DFT-r2SCAN run on NaIrGe4 (I4/mcm), spin polarization neglected finished: formation energy per atom = -0.13 eV atom⁻¹
DFT-HSE06 run on Ba2SrWO6 (R3) finished: theoretical Eg (direct) = 4.81 eV
DFT-r2SCAN run on K2Ba2S3 (I213) finished: net spin moment = 0.00 Bohr magnetons per atom
DFT-r2SCAN run on Cs2LiOsO6 (Cm) finished: formation energy per atom = -1.42 eV atom⁻¹
r²SCAN+U run on MnNb2O6 (P-31m) finished: maximum magnetic moment on an individual atom = 4.31 Bohr magnetons, volume magnetization μ0M = 0.00 T, energy of the lowest non-ferromagnetic order relative to the ferromagnetic state = -6 meV per magnetic atom
DFT-PBE run on CsBa2TaNb2O8S2 (P4/mmm) finished: average volume per atom = 17.9 Å³ per atom
DFT-PBE run on RbPt2Se3 (R-3m) finished: formation energy per atom = -0.60 eV atom⁻¹
DFT-r2SCAN run on Y2Zn2InH2 (P4bm) finished: average volume per atom = 16.6 Å³ per atom
DFT-r2SCAN run on Cs3TlF6 (Fm-3m) finished: average volume per atom = 24.1 Å³ per atom [expt.: Cs3TlF6 (I4/mmm): volume 22.22 Å³/atom (diffraction)]
r²SCAN+U run on FeTi2O6 (P42/mnm) finished: average volume per atom = 10.4 Å³ per atom
DFT-r2SCAN run on Rb3GdF6 (I4/m) (remark: the magnetic order is undecided) finished: net spin moment = 0.70 Bohr magnetons per atom
DFT-r2SCAN run on YAsS (Pnma) finished: G-modulus = 60 GPa, Young's modulus = 146 GPa
r²SCAN+rVV10 run on NpO2F2 (R-3m) finished: average volume per atom = 15.1 Å³ per atom
DFT-r2SCAN run on Ta4V2Ni3Si3 (Pm) finished: mass density = 11.08 g/cc, cohesive energy per atom = 6.27 eV atom⁻¹
DFT-HSE06 run on MgZnPt2O6 (R3) finished: theoretical bandgap = 3.57 eV
DFT-PBE run on HfTaC2 (R-3m) finished: formation energy per atom = -0.80 eV atom⁻¹